Calculations on ZrHf2NbN4 [P4/mmm] with DFT-PBEsol yield a calculated band gap of 0.00 eV. Calculations on GeInSbSe [P3m1] (on the lattice of GeGaSbSe) with TPSSh yield a calculated band gap of 0.53 eV. Calculations on tetragonal Al$_{3}$CaRu$_{2}$ [P4/mmm, #123] with OFR2 yield a calculated band gap of 0.00 eV. Calculations on rhombohedral AsIn$_{5}$P$_{2}$Sb$_{2}$ [R3m, #160] with r2SCANh yield a calculated band gap of 0.00 eV. Calculations on zinc-blende CuI with DFT-HSE06 yield a calculated band gap of 2.74 eV. In the lab, it shows a band gap of 2.95 eV. Calculations on trigonal C$_{4}$Ge$_{3}$Ti [P3m1, #156] with DFT-HSE06 yield a calculated band gap of 1.42 eV. With DFT-HSE06, we obtain for rhombohedral ordered Sc$_{0.5}$Al$_{0.5}$N [R3m, #160] (uniaxial strain ∥ [0001]: +3%, transverse dimensions constant) a calculated band gap of 4.11 eV. Calculations on monoclinic Ca$_{2}$CoNi$_{2}$ [C2/m, #12] with DFT (LDA) (remark: not the ground state) yield a calculated band gap of 0.00 eV. With BLYP, we obtain for monoclinic SeTe$_{5}$Zn$_{6}$ [Cm, #8] a calculated band gap of 0.82 eV. With r2SCAN+D3(BJ)+SOC, we obtain for monoclinic Ca$_{2}$LaO$_{6}$Ta [C2/m, #12] (under +2.25% shear between [100] and [010]) a calculated band gap of 3.95 eV. Calculations on tetragonal Ge$_{2}$LaMnPd [I$\bar{4}$m2, #119] (at a pressure of 10 GPa) with DFT-PBEsol yield a calculated band gap of 0.00 eV. With PBEsol+U, we obtain for LiNbO3-type O$_{3}$TiZn [R3c, #161] (-3% strain applied along the [0001] axis) a calculated band gap of 3.42 eV. Experimentally, unstrained O3TiZn (R-3) has a band gap of 3.1 eV. Calculations on tetragonal GaMg$_{2}$ [P4/nmm, #129] with HSE12s yield a calculated band gap of 0.00 eV. With HSE06+D3(BJ), we obtain for trigonal Hf$_{2}$SSe$_{5}$Zr [P3m1, #156] a calculated band gap of 0.80 eV. Calculations on tetragonal AgBaGa$_{3}$ [I4mm, #107] ((001)-plane biaxial strain: +2.4%, cell clamped out of plane) with DFT-HSE06 yield a calculated band gap of 0.00 eV. With optB88-vdW, we obtain for hexagonal At$_{2}$HLu [P6$_{3}$/mmc, #194] (at a pressure of 1 GPa) a calculated band gap of 2.47 eV.